Calculations on RhPb2 (I4/mcm) with PBEsol with the coupling to phonons yield an electronic specific heat coefficient γ of 5.41 mJ/(mol K²).
Calculations on GePBr7 (R3) with hybrid DFT (HSE06) yield a calculated band gap of 2.12 eV.
Calculations on Heusler InPt2Sc with DFT (r2SCAN) yield a cell volume per atom of 17.5 Å³/atom.
With DFT-PBEsol, we obtain for PdLiF2 (R-3m) (compare: mixture) a PBEsol equilibrium volume of 10.50 Å³/atom and an E_f (PBEsol) of -1.903 eV/atom.
With DFT (r2SCAN), we obtain for HfHgF6 (R-3) an electronic contribution to the dielectric constant of 2.40, a frequency of the lowest Γ-point optical mode of 78 1/cm and a frequency of the highest optical mode at the Γ point (LO–TO splitting included) of 618 1/cm.
Calculations on rocksalt zirconium(II) oxide (Fm-3m) with DFT (r2SCAN) yield a cell volume per atom of 12.0 Å³/atom. Measurements on it find a volume of 12.33 Å³/atom (diffraction).
Calculations on NaSb(BO3)2 (R-3) (temperature: 300) with Boltzmann equation in r²SCAN yield a mean κ_lat at T = 300 K obtained by solving the phonon Boltzmann equation with r2SCAN force constants of 11.99 W/(m K).
Calculations on Nb2SbO7F (Cmmm) with hybrid DFT (HSE06) yield a calculated band gap of 3.23 eV.